Calculated properties

## C1 Ge5 (space group P21, #4)
r2SCAN meta-GGA results
remark: doubtful: it relaxed to a cell whose proportions differ from the given one's by over 8%
formation energy: 0.59 eV atom⁻¹

## Ni2CuAl3 (space group Cmmm), at 20 GPa
EAM (force field) results
lowest zone-center optical phonon frequency (negative if imaginary): 52.80 cm⁻¹

## Mg4 Pd1 Tl1 (space group I422, #97)
DFT (PBEsol) results
formation energy: -0.22 eV atom⁻¹

## Cs2Sr2PBi (space group P4mm)
mBJ results
average electron effective mass: 0.28 m_0

## Au2 Cu1 Pt3 (space group P-3m1, #164), -1.5% [1-100] uniaxial strain
HSE06 hybrid DFT results
electronic DOS in a window of about ±0.2 eV centered on the Fermi energy: 0.344 states/eV per atom
E_strained − E_unstrained: 2.650 meV/atom
uniaxial stress σ (positive in tension): -3.660 GPa

## Y3SbTe2 (space group P-3m1)
optB86b-vdW results
electronic DOS in a window of about ±0.2 eV centered on the Fermi energy: 0.498 states/eV per atom

## Sn2Ge2SeTe3 (space group R3m)
r2SCAN+rVV10 results
lattice parameter a: 4.254 Å
unit cell dimension c: 43.46 Å
D_calc: 6.175 g/cm3
average nearest-neighbour interatomic distance: 2.885 Å

## BeZnTe2 (space group Pmn21), +2.4% uniaxial strain along [001]
vdW-DF2 results
E_strained − E_unstrained: 2.418 meV/atom
uniaxial stress σ (positive in tension): 1.192 GPa

## Al1 Ir4 Si2 Sn1 Sr4 (space group I4mm, #107)
HSE06 hybrid DFT results
average volume per atom: 24.1 A^3/atom

## HgZnTe2 (space group P3m1)
r2SCAN meta-GGA results
average volume per atom: 32.0 A^3/atom

## Ga4 In1 P2 Sb3 (space group R3m, #160), under 1 GPa pressure
r2SCAN meta-GGA results
theoretical band gap: 0.00 eV

## Al6 Cu1 Ru1 (space group Cmmm, #65)
PET-OMAD-S (machine-learned potential) results
average volume per atom: 14.8 A^3/atom

## magnesium orthogermanate (Mg2GeO4) (space group Imma, #74)
DFT (PBEsol) results
θD from elastic constants: 702.1 K

## SnCd5S2Te4 (space group Cm), on the lattice of SnGe5S2Te4
DFT (PBEsol) results
lowest zone-center optical phonon frequency (negative if imaginary): 19.74 cm⁻¹

## Rh1 Sn1 Ti1 (space group P63/mmc, #194), lattice fixed to that of TiRhGe
DFT-LDA results
electronic DOS in a window of about ±0.2 eV centered on the Fermi energy: 0.632 states/eV per atom

## Ba1 Cu2 O2 (space group I41/amd, #141), shear strain of +1.5% between the [100] and [001] directions
r2SCAN meta-GGA results
theoretical minimum direct band gap: 1.575 eV

## Ga1 Hf2 Ni2 Sb1 (space group I-42d, #122)
DFT (PBEsol) results
compression modulus: 144 GPa

## FeB-type titanium monosilicide
WC results
remark: doubtful: it includes the strain energy of another functional's geometry
formation energy: -0.82 eV atom⁻¹
measured: formation enthalpy = -145 kJ/mol (direct reaction calorimetry)

## Nb2InB2 (space group Cmmm)
PBEsol+DMFT results
highest long-lived on-site d-electron moment in the paramagnetic (PM) phase: 0.099 μ_B
largest instantaneous d-electron local moment: 1.703 μ_B
quasiparticle mass enhancement: 1.094

## Ag1 Ba2 Cu1 (space group R3m, #160)
DFT (PBEsol) results
electronic DOS in a window of about ±0.2 eV centered on the Fermi energy: 0.678 states/eV per atom
mean Fermi speed: 3.678 10⁵ m/s
G_VRH: 8.23 GPa
aggregate Young's modulus Y (VRH): 21.43 GPa
elastic constant C11: 41.91 GPa
elastic constant C12: 17.06 GPa

## Hf2 Se4 Te2 Ti1 (space group C2/m, #12)
vdW-DF3-opt2 results
average volume per atom: 25.6 A^3/atom

## rhombohedral CaC6
HSE06 hybrid DFT results
average volume per atom: 10.3 A^3/atom

## C1 Mo1 N1 Ti3 (space group Amm2, #38)
PET-MAD-S 1.6 (machine-learned potential) results
remark: without LO-TO splitting
highest Γ-point phonon frequency: 683 cm⁻¹

## Mg5TiSn2 (space group C222)
optB86b-vdW results
average volume per atom: 21.2 A^3/atom